DFT results

Q: What does GGA-PBE give for a sheet of As4Se3S3 (+4% uniaxial strain along a shortest lattice vector) (remark: doubtful)?
A: The CBM depth below vacuum is 3.6 eV.

Task: estimate the PET-OMat-S (machine-learned potential) result for LaCu2 (P6/mmm, No. 191).
Answer: lowest optical-branch frequency at the BZ center (negative for an imaginary mode) 116.9 cm-1

Task: estimate the DFT-LDA result for ice VIII (H2O).
Answer: calculated minimum direct band gap 5.394 eV
Experimentally, H2O (ice, P63/mmc) has an optical gap of 7.4 eV (ultraviolet absorption edge).

Task: estimate the PET-OMat-S (machine-learned potential) result for NiAuCuAl (F-43m, No. 216).
Answer: E_form -0.2 eV atom⁻¹

Q: What does EAM (force field) give for Co3Pt2Cu3 (P4mm) (-1% biaxial strain in the (001) plane)?
A: The E(ε) − E(0) is 1.003 meV per atom and the average in-plane stress (tensile positive) is -1.398 GPa.

Q: What does GGA-PBEsol give for WPO5 (Pnma, No. 62) (under uniaxial strain of +2% in the [010] direction, other dimensions fixed)?
A: The mean nearest-neighbour (NN) spacing is 1.632 angstrom, the shortest O–neighbor distance in the first coordination shell is 1.528 angstrom and the longest O bond length in the first coordination shell is 1.871 angstrom.

Q: What does GGA-PBEsol give for alpha-PbF2 (Pnma) (remark: without LO-TO splitting)?
A: The ω_max(Γ) is 350 cm-1.
When PbF2 (Fm-3m) is measured, the highest zone-centre phonon is 257 cm⁻¹ (300 K, Raman scattering).

Task: estimate the PET-OMat-S (machine-learned potential) result for Mn3Co6Ga2Sb (P-3m1).
Answer: elastic constant C44 79.73 GPa

Q: What does GGA-PBEsol give for Al4O5 (Cmcm, No. 63) (at a pressure of 5 GPa)?
A: The volume per atom is 10 Å³/atom.

Task: estimate the GGA-PBEsol result for HfSnS2Se2 (C2) (remark: doubtful).
Answer: relative permittivity ε_r (electronic contribution, averaged over directions) 6.755 and n_∞ (orientational average) 2.599

Q: What does SCAN give for TiNbNO3 (P21, No. 4) (remark: doubtful)?
A: The electron effective mass m* is 1.82 m₀.

Task: estimate the GGA-PBEsol result for Sn2Si (P3m1).
Answer: volume per atom 29 Å³/atom